{"formula": "Pb4(BO3)2(SO4)", "sg": "P21/c", "xc": "PBE0", "calculated band gap [eV]": 4.94, "lab value": "band gap 4.03 eV (monoclinic)"}
{"formula": "Ag2GeS3", "sg": "Cmc21", "case": "at the r2SCAN geometry", "xc": "HSE06", "calculated band gap [eV]": 1.64, "lab value": "band gap 1.98 eV (optical absorption edge)"}
{"formula": "orthorhombic perovskite NaMnF3", "xc": "B3LYP", "calculated band gap [eV]": 4.98}
{"formula": "MoBr3", "sg": "Pmmn", "xc": "HSEsol", "calculated band gap [eV]": 2.62}
{"formula": "pyrite-type ZnS2", "xc": "HSE06", "calculated band gap [eV]": 2.52, "lab value": "band gap 2.7 eV"}
{"formula": "cubic BaZrO3", "case": "at the r2SCAN geometry", "xc": "an optimally tuned hybrid with spin-orbit coupling", "calculated band gap [eV]": 5.28, "lab value": "band gap 5.0 eV (perovskite, powder, optical spectroscopy)"}
{"formula": "RbSn2Br5", "sg": "I4/mcm", "xc": "r2SCAN+rVV10", "calculated band gap [eV]": 2.54, "lab value": "optical gap 3.2 eV (powder, optical spectroscopy)"}
{"formula": "wurtzite ZnS", "sg": "P63mc", "case": "on the r2SCAN structure", "xc": "r2SCAN0", "calculated band gap [eV]": 4.46, "lab value": "band gap 3.91 eV (2H, 2 K, gap at Gamma)"}
{"formula": "Sn2P2Se6", "sg": "P21/c", "xc": "vdW-DF3-opt2", "calculated band gap [eV]": 1.21, "lab value": "band gap 1.73 eV (single crystal)"}
{"formula": "ferberite (FeWO4)", "sg": "P2/c", "case": "on the r2SCAN+U structure", "xc": "G0W0@HSE06", "calculated band gap [eV]": 2.25}
{"formula": "La3CuO2S3", "sg": "Pnma", "case": "on the r2SCAN structure", "xc": "LAK", "calculated band gap [eV]": 1.33}
{"formula": "chalcopyrite AgGaSe2", "sg": "I-42d", "xc": "PBE", "calculated band gap [eV]": 0.22, "lab value": "band gap 1.76 eV (single crystal, 295 K, optical absorption edge)"}